formula & symmetry & case & method & remark & result & measured \\
\hline
tetragonal CaFeNiSi$_{2}$(100) surface & I$\bar{4}$m2, No. 119 & 9.7 Å film & HSE06 & - & magnetic moment 0.50 Bohr magnetons per atom & - \\
tetragonal RuAl$_{2}$ & I4/mmm, No. 139 & - & r²SCAN0 & doubtful & calculated largest E$_{g}$ near the Fermi energy 1.263 eV; calculated E$_{gap}$ (HOMO-LUMO) 1.263 eV & RuAl2 (Fddd): band gap 0.3 eV (polycrystal, 95% dense, Arrhenius fit of resistivity above 500 K) \\